Zr₂Sn (P6₃/mmc), point defect Oᵢ | r²SCAN (remark: in a cell of 18 atoms) | binding energy of one added O atom 3.98 eV | volume that one added O atom takes up 23.6 Å³
Hg₃Al₂C (P6₃/mmc) | r²SCAN | density 10.97 g/cm³ | cohesive energy 2.66 eV/atom | states at Fermi level 0.308 per eV per atom
Rh₈Zn₆Te (P4/mmm) | r²SCAN | density 10.42 g/cm³ | energy above competing phases 22 meV/atom | cohesive energy 4.02 eV/atom | states at Fermi level 0.44 per eV per atom
Ag₂TeO₄ (Fd3̄m) | r²SCAN | net moment 0.00 μB/atom
ZrReN₃ (Cmcm) | r²SCAN | density 10.11 g/cm³ | energy above competing phases 70 meV/atom | cohesive energy 6.32 eV/atom | states at Fermi level 0.44 per eV per atom
CsTl3Zn2B4O10 (P-1) | r²SCAN | density 5.59 g/cm³ | energy above competing phases 35 meV/atom | cohesive energy 5.12 eV/atom
K2CaTaAs3 (Pnma) | r²SCAN, with faces that a learned potential relaxed and DFT didn't | formation energy of a 5 nm particle, from slabs that a learned potential relaxed and DFT didn't -0.625 eV per atom
Er₂Mg₂Ru (I4/mmm) | r²SCAN | energy of formation -0.32 eV/atom
Cs₁₂O₃Te₂ (Pm) | r²SCAN | density 3.48 g/cm³ | energy above competing phases 40 meV/atom | cohesive energy 2.29 eV/atom | states at Fermi level 0.16 per eV per atom
BeIn₂S₄ (I4̄) | r²SCAN+rVV10 | calculated band gap 2.33 eV
Cs₂PdTe₂ (Pmmn) | r²SCAN+rVV10 | volume 37.3 Å³/atom
La2SiC (Cmcm) | HSE | calculated band gap 0.00 eV
GaTeCl (Pnnm) | r²SCAN+rVV10 | net moment 0.00 μB/atom
Lu₆ThZr₂₀C₂₆ (Fm3̄m) | r²SCAN | bulk modulus 193 GPa
Li2GeSe3 (P21/c) | HSE | calculated least direct gap 2.66 eV | calculated band gap with spin-orbit coupling 2.45 eV
Bi2Se2S (R-3m) | r²SCAN+D4 | calculated band gap 0.67 eV
Cs2NaYH6 (Fm-3m) | PBE0 | volume 19.8 Å³/atom
TlCuZn₁₄S₁₆ (I4̄2m) | r²SCANh | net moment 0.00 μB/atom
hexagonal Y₂O₂S | HSE | calculated least direct gap 4.40 eV | calculated band gap with spin-orbit coupling 4.11 eV; vs measured: band gap 4.6 eV
Pb₂ZrTiO₈ (P2/c) | r²SCAN | electronic permittivity by r2SCAN 5.98
InTaF8 (Cmmm) | HSE | calculated least direct gap 6.30 eV | calculated band gap with spin-orbit coupling 6.19 eV
W₃Te₂S₄ (C2/c) | r²SCAN+rVV10 | net moment 0.00 μB/atom
(0 0 1)-oriented HfZr₂C₃ surface (Immm) | r²SCAN | work function 4.08 eV
RbK₂PrV₂O₈ (P3̄m1) | r²SCAN (remark: 4f moments left out) | net moment 0.00 μB/atom
Li₄RhH₅ (I4/m) | r²SCAN | density 2.84 g/cm³ | energy above competing phases 23 meV/atom | cohesive energy 2.80 eV/atom | states at Fermi level 0.14 per eV per atom; vs measured: Li4RhH5 (orthorhombic, Cmcm): density 2.895 g/cm³ (single crystal, X-ray density from unit cell, single-crystal X-ray diffraction)
In2(TeO3)3 (P63/m) | a learned potential, on slabs that it relaxed and DFT didn't | mean surface energy of the equilibrium shape, from slabs that a learned potential relaxed and DFT didn't 0.38 J/m² | share of the equilibrium shape on its main form of face, from slabs that a learned potential relaxed and DFT didn't 100 % | flatness of the equilibrium shape, from slabs that a learned potential relaxed and DFT didn't 1.34 | elongation of the equilibrium shape, from slabs that a learned potential relaxed and DFT didn't 1 | sphericity of the equilibrium shape, from slabs that a learned potential relaxed and DFT didn't 0.86
RbCaReO5 (Cmcm) | r²SCAN | net moment 0.00 μB/atom
Ca3Al3NbSi2O14 (P321), (10-10) surface | r²SCAN | ionization energy 6.68 eV
Hf₃TiO₈ (P1̄) | r²SCAN | volume 11.2 Å³/atom
Ti₃Al (P6₃/mmc) | r²SCAN | shear modulus 65 GPa | Young's modulus 165 GPa; vs measured: shear modulus 59 GPa, Young's modulus 145 GPa (α2)
Sc2Ni2In (I41/amd) | r²SCAN | energy of formation -0.53 eV/atom
SrLaSbSe₄ (Pnma) | HSE | calculated band gap 1.72 eV